We ran revPBE on AlV2C MAX phase and found that its heat of formation is -0.51 eV per atom. Experiment gives it a formation enthalpy of -188.3 kJ/mol (298 K, from measured equilibrium temperature).
When beta-PbO2 is calculated with MACE-MPA-0 (a learned potential that was trained on PBE), at its own relaxed structure and not DFT's, the heat of formation is -0.76 eV per atom. In experiments on it, the formation enthalpy is -66.12 kcal/mol, or -0.9557 eV/atom (β, 298 K).
We ran BEEF-vdW, with its ensemble's spread on Na2B8O13 (space group P21/c) and found that its heat of formation is -2.40 eV per atom. When it is measured, the formation enthalpy is -5902.8 kJ/mol (298 K).
When livingstonite (HgSb4S8) is calculated with DFT-r2SCAN, the heat of formation is -0.28 eV per atom.
When La2ZrS5 (space group Pnma) is calculated with optB86b-vdW, the heat of formation is -2.15 eV per atom.
We ran BEEF-vdW on SnPtHf (space group F-43m) and found that its heat of formation is -0.87 eV per atom.
When ZrSiO4 (space group I41/amd) is calculated with RPBE, the heat of formation is -2.92 eV per atom. In the lab, it shows a formation enthalpy of -486.4 kcal/mol (tetragonal, 298 K).
We ran r²SCANh on GdB6 (space group Pm-3m) and found that its heat of formation is -0.48 eV per atom.
We ran DFT-r2SCAN on YB4 (space group P4/mbm) and found that its heat of formation is -0.66 eV per atom. In experiments on it, the formation enthalpy is -261.7 kJ/mol (UB4 type, 298 K, reaction calorimetry with Pt).
We ran r²SCAN+D3 on Al4W (space group Cm) and found that its heat of formation is -0.15 eV per atom.
When HgBaSe2 (space group Pmc21) is calculated with r²SCAN0, the heat of formation is -1.47 eV per atom.
We ran MS2 on Ni3TeO6 (space group R3) and found that its heat of formation is -1.15 eV per atom. When it is measured, the formation enthalpy is -1265 kJ/mol (powder, 298 K, transpiration vapour pressure).